Calculated properties

Q: What does r2SCAN give for Sb3GaN2As2 [Cmm2] (remark: without LO-TO splitting)?
A: The top optical phonon is 550 cm⁻¹.

Task: estimate the PET-OMat-S (machine-learned potential) result for OsPdBi [F-43m].
Answer: shear modulus (Hill average) 31.53 GPa, Young's modulus (Hill average) 87.57 GPa, elastic constant C11 167.3 GPa, elastic constant C12 113.0 GPa, elastic constant C44 34.83 GPa and Poisson's ratio (Hill average) 0.389

Q: What does PET-MAD-S 1.6 (machine-learned potential) give for ScIn2GaN4 [C2/m] (+3% biaxial strain parallel to (010), zero out-of-plane strain)?
A: The energy relative to the unstrained cell is 27.61 meV/atom and the mean in-plane stress, positive in tension is 11.86 GPa.

Q: What does SevenNet-0 (machine-learned potential) give for Co2PtNi2 [C2/m]?
A: The energy of formation is -0.03 eV per atom.

Task: estimate the r2SCAN result for Mn3Co4Ge [I4/mmm] (+0.8% biaxial strain in the (100) plane).
Answer: net moment 1.63 μB per atom

Q: What does MVS give for Cd2MnI5Cl [Cm] (-1.5% [100] uniaxial strain)?
A: The largest spin moment on one atom is 4.509 μB.

Task: estimate the optB88-vdW result for WRu [R3] (on the lattice of WMo).
Answer: density of states within about 0.2 eV of the Fermi level 1.032 states/eV per atom

Q: What does PBEsol give for Ta2TiSi2C5 [P3m1]?
A: The density of states within about 0.2 eV of the Fermi level is 0.347 states/eV per atom.

Task: estimate the PET-MAD-S 1.6 (machine-learned potential) result for Sr3ZnO4 [I-42m].
Answer: volume 16.5 Å³ per atom

Task: estimate the TASK result for CaSnN2 [P4/nmm] (remark: doubtful).
Answer: hole mass (harmonic mean over directions) 0.653 m_e

Q: What does HISS+SOC give for Rh4Bi4Se3S [R3]?
A: The calculated smallest direct gap is 1.218 eV.

Q: What does PET-OMAD-S (machine-learned potential) give for Au4CaSb2 [R-3m] (remark: without LO-TO splitting)?
A: The top optical phonon is 174 cm⁻¹.

Q: What does PBEsol give for Mo3Si4C7 [R3m]?
A: The volume is 11.3 Å³ per atom.

Task: estimate the HSE06 result for BaSr3Ag4Se6 [Cm].
Answer: calculated band gap 1.84 eV

Task: estimate the r2SCAN+D3(BJ)-ATM+SOC result for LiAgC2 [P-6m2].
Answer: volume 16.0 Å³ per atom

Q: What does SevenNet-l3i5 (machine-learned potential) give for NbCoMo4 [Cmmm] (remark: without LO-TO splitting)?
A: The top optical phonon is 228 cm⁻¹.

As measured, ZnS (8-layer polytype, P63mc) at ambient pressure has a volume of 19.71 Å³/atom (diffraction).
Task: estimate the Stillinger-Weber (force field) result for 8H-ZnS [P63mc] (at 6 GPa).
Answer: volume 18.8 Å³ per atom

As measured, TlGaSe2 (I4/mcm) has a volume of 26.01 Å³/atom (diffraction).
Task: estimate the LDA result for thallium gallium selenide [Pmn21].
Answer: volume 23.7 Å³ per atom

Q: What does HSE03 give for InVO2 [R-3m]?
A: The density of states within about 0.2 eV of the Fermi level is 0.043 states/eV per atom, the spin polarisation near the Fermi level is -21.17 % and the largest spin moment on one atom is 1.669 μB.

Q: What does r2SCAN+D3(BJ) give for Rb2ZnO2 [Ibam]?
A: The energy of formation is -1.47 eV per atom.

Task: estimate the EAM (force field) result for MgCuAl [Cmcm] (remark: without LO-TO splitting).
Answer: top optical phonon 337 cm⁻¹

Q: What does rVV10 give for CuSi2 [P4/mmm]?
A: The energy of formation is 0.35 eV per atom.

Q: What does LDA give for ZrVCu [Imma]?
A: The density of states within about 0.2 eV of the Fermi level is 1.547 states/eV per atom.

Task: estimate the LDA result for Hf2Pt2GeSn [R3m].
Answer: hole mass (harmonic mean over directions) 0.366 m_e

Task: estimate the MACE-MPA-0 (machine-learned potential) result for Sn4S7O [P1].
Answer: volume 28.7 Å³ per atom

Task: estimate the PBEsol result for BaCaZnAs2 [Cmc21] (remark: doubtful).
Answer: mean electronic relative permittivity 11.71, mean lattice thermal conductivity at 300 K 2.242 W/(m K), mean lattice thermal conductivity at 300 K with a single isotope of each element 2.257 W/(m K) and long-wavelength refractive index (mean over directions) 3.422

Q: What does PET-OMat-S (machine-learned potential) give for Li6OTe2 [P-3m1]?
A: The volume is 16.5 Å³ per atom.

Task: estimate the PET-OMat-S (machine-learned potential) result for Ti3VC2N2 [R-3m].
Answer: energy of formation -1.15 eV per atom

Task: estimate the PBEsol result for Li2CdSnTe3Se [Cm].
Answer: bulk modulus 29 GPa

Task: estimate the PBEsol result for Ag2AlAsS4 [P1] (+0.8% equibiaxial strain in (001)).
Answer: energy relative to the unstrained cell 0.411 meV/atom and mean in-plane stress, positive in tension 0.388 GPa

Task: estimate the PBEsol result for NbCo2Cu [Fm-3m] (lattice fixed to that of NbCo2Al).
Answer: density of states within about 0.2 eV of the Fermi level 0.423 states/eV per atom, mean Fermi velocity 3.250 10⁵ m/s and largest spin moment on one atom 0.000 μB

Task: estimate the rev-vdW-DF2 result for Sn4S3O3 [Cm] (remark: doubtful: it includes the strain energy of another functional's geometry).
Answer: energy of mixing from Sn2O3 and Sn2S3 in the C2/m structure 76.61 meV/atom